When Br3RbSn in Pm-3m, cubic (+1% biaxial strain in the (111) plane) is calculated with r2SCAN meta-GGA, the lowest zone-centre optic mode frequency (negative when imaginary) is -41.45 cm^-1.
We ran DFT (PBEsol) on Co2FeNi4 in R-3m, rhombohedral and found that its calculated band gap is 0.0 eV.
We ran DFT (PBEsol) on Ge3Ni4Pd4Si5 in Pm, monoclinic and found that its average distance from the Pd site to the atoms in its nearest-neighbour shell is 2.544 angstrom.
When Cl4CuGa in Cmmm, orthorhombic (at 6 GPa) is calculated with DFT (PBEsol), the atomic volume is 18 Å3/atom. Experimentally, Cl4CuGa (P-42c) at ambient pressure has a volume of 24.90 Å³/atom (288 K, diffraction).
When CuNi in Cmmm, orthorhombic is calculated with revPBE (remark: doubtful), the density of electronic states g(E) within roughly 0.2 eV on either side of the Fermi level is 0.861 states/eV per atom.
We ran DFT (PBE) on B2 LaMg in Pm-3m (+0.5% biaxial strain in the (110) plane) and found that its atomic volume is 31 Å3/atom. Experimentally, unstrained LaMg (Pm-3m) has a volume of 31.29 Å³/atom (diffraction).
When HfZr2Nb2N5 in R3m (+1.6% biaxial strain in the (0001) plane) is calculated with optB86b-vdW, the density of electronic states g(E) within roughly 0.2 eV on either side of the Fermi level is 0.360 states/eV per atom.
When a 2D slab of Hf2S3Se4Sn2Te (-1% biaxial strain in its plane) is calculated with DFT (PBE), the E_vac − E_F is 5.8 eV.
We ran DFT (PBEsol) on Al2CuTa in I4/mmm, tetragonal and found that its density ρ is 8.184 g/cm³, its mean nearest-neighbour distance is 2.672 angstrom, its a-axis length is 3.778 angstrom, its c-axis lattice parameter is 8.485 angstrom and its mean distance between the copper site and the 12 closest atoms is 2.784 angstrom.
When IrMn3N in P-4m2, tetragonal (-2.4% uniaxial strain along [100]) is calculated with DFT (PBEsol), the net magnetization is 0.0 Bohr magnetons per atom.
When O2PbZn in P4/nmm, tetragonal (+3% biaxial strain in the (001) plane, other dimensions held) is calculated with PBE+D3(BJ), the lowest zone-centre optic mode frequency (negative when imaginary) is 30.98 cm^-1.
When TaMoSe2Te2 in P-6m2 is calculated with rev-vdW-DF2, the density of electronic states g(E) within roughly 0.2 eV on either side of the Fermi level is 0.587 states/eV per atom.
We ran PET-OMat-S (machine-learned potential) on Ge2Sb2Te5 in Cm, monoclinic (+1.2% uniaxial strain along [001]) and found that its energy difference ΔE with respect to the unstrained lattice is 0.714 meV atom⁻¹ and its σ_uniaxial (tensile > 0) is 0.567 GPa.
We ran PET-MAD-S 1.6 (machine-learned potential) on HfZrN2 in P-6m2 and found that its second-order elastic constant C44 is 148.5 GPa, its VRH Poisson's ratio is 0.194, its polycrystalline longitudinal sound velocity is 6.580 km/s, its isotropic aggregate V_S is 4.056 km/s and its θ_D from elastic constants is 585.7 K.
When Hf3O8Si in P-4m2, tetragonal is calculated with GW (G0W0@PBE), the calculated minimum direct band gap is 3.244 eV.
We ran Tersoff (force field) on Ge5Si9 in R3m, rhombohedral (+0.75% uniaxial strain along [0001]) and found that its energy difference ΔE with respect to the unstrained lattice is 0.596 meV atom⁻¹ and its σ_uniaxial (tensile > 0) is 1.217 GPa.
When w-BN in P63mc is calculated with DFT (PBE), the lowest zone-centre optic mode frequency (negative when imaginary) is 472.5 cm^-1, the average high-frequency dielectric constant is 4.614, the long-wavelength index of refraction (isotropic average) is 2.148 and the signed birefringence (n_ε − n_ω) is 0.037. Measurements on BN (cubic (zincblende), F-43m) find a refractive index of 2.117 (at 589 nm, 300 K). Measurements on BN (cubic) find an electronic permittivity of 4.5 (polycrystal, 298 K, hot-pressed compact of crystallites, infrared reflectivity oscillator analysis). Measurements on BN (hexagonal layered (hBN), P63/mmc) find a size of the birefringence of 0.9 (single crystal, at 250 nm, optically negative, imaging spectroscopic ellipsometry).
We ran AM05 on ReV4W3Zr4 in C2/m, monoclinic (-1% uniaxial strain along [100]) and found that its density of electronic states g(E) within roughly 0.4 eV on either side of the Fermi level is 0.920 states/eV per atom, its energy difference ΔE with respect to the unstrained lattice is 0.819 meV atom⁻¹ and its σ_uniaxial (tensile > 0) is -1.639 GPa.
When HgZnTe2 in R3m (+3% shear strain between [1-100] and [0001]) is calculated with r2SCAN meta-GGA, the mean nearest-neighbour distance is 2.712 angstrom, the minimum distance from Hg to its nearest neighbors is 2.801 angstrom and the maximum first-shell bond length around mercury is 2.825 angstrom.
We ran PET-MAD-S 1.6+D3(BJ) (machine-learned potential) on Bi2Sb2Se3Te3 in Pm (-1.5% biaxial strain in the (001) plane) and found that its energy difference ΔE with respect to the unstrained lattice is 2.630 meV atom⁻¹ and its mean in-plane normal stress in the tension-positive convention is -0.918 GPa.
We ran GFN1-xTB (tight binding) on Si11Sn in P3m1, trigonal (remark: doubtful: the gap is so narrow that the bands may be crossed or inverted) and found that its calculated minimum direct band gap is 0.444 eV.
We ran DFT (PBEsol) on fcc Pd and found that its second-order elastic constant C44 is 76.65 GPa, its VRH Poisson's ratio is 0.380, its polycrystalline longitudinal sound velocity is 4.769 km/s, its isotropic aggregate V_S is 2.097 km/s and its θ_D from elastic constants is 288.4 K. When it is measured, the C44 is 71.73 GPa (fcc, single crystal, 300 K, adiabatic), the Poisson's ratio is 0.38 (polycrystalline average), the longitudinal speed of sound is 4.599 km/s (298 K, quasi-isotropic), the transverse speed of sound is 1900 m/s (fcc) and the Debye temperature is 274 K (compiled low-temperature limit).
We ran WC on C4SiSn3 in P-43m, cubic and found that its calculated band gap is 1.6 eV.
We ran HSE06 hybrid DFT on a 2D slab of S2SeSn4Te (on the lattice of Ge4S2SeTe) (remark: doubtful) and found that its electron affinity (EA) is 3.1 eV.
When HfO3Zn in R32, rhombohedral is calculated with PBE+U, the conduction-band effective mass is 0.38 mₑ.
When O2Zr in Pca21, orthorhombic (+1% biaxial strain in the (001) plane) is calculated with r2SCAN meta-GGA, the hole eff. mass (directional harmonic avg.) is 1.925 mₑ, the energy difference ΔE with respect to the unstrained lattice is 2.674 meV atom⁻¹ and the mean in-plane normal stress in the tension-positive convention is 4.075 GPa.
When S7SeSn4 in R3m, rhombohedral (+1.5% uniaxial strain along [1-100]) is calculated with PET-MAD-S 1.6 (machine-learned potential), the energy difference ΔE with respect to the unstrained lattice is 1.187 meV atom⁻¹ and the σ_uniaxial (tensile > 0) is 1.038 GPa.
We ran DFT (PBE) on Ca2O6SiTi in Fm-3m, cubic (+2.4% uniaxial strain along [001]) and found that its atomic volume is 11 Å3/atom. Experiment gives unstrained Ca2O6SiTi (Fm-3m) a volume of 10.17 Å³/atom (diffraction).
We ran DFT-LDA on GeS2Te2W in P3m1, trigonal and found that its density of electronic states g(E) within roughly 0.2 eV on either side of the Fermi level is 0.531 states/eV per atom.
When CoNiSi4 in R-3m (+0.75% uniaxial strain along [0001]) is calculated with DFT (PBE), the density of electronic states g(E) within roughly 0.2 eV on either side of the Fermi level is 0.181 states/eV per atom.
When FeRu in Cmmm, orthorhombic (at 16 GPa) is calculated with DFT-LDA, the net magnetization is 1.4 Bohr magnetons per atom.
When NaO5V2 in Cmcm, orthorhombic is calculated with r2SCAN meta-GGA, the maximum atom-resolved spin moment is 0.584 μ_B.